Crystal, Symmetry, experimental value, Functional, Cell volume per atom [Å³/atom]
Mg3Mn2O8, Cmce, -, r²SCAN+U, 10.8
raspite (lead tungsten oxide), P2_1/c, volume 14.89 Å³/atom (diffraction), r2SCAN, 15.2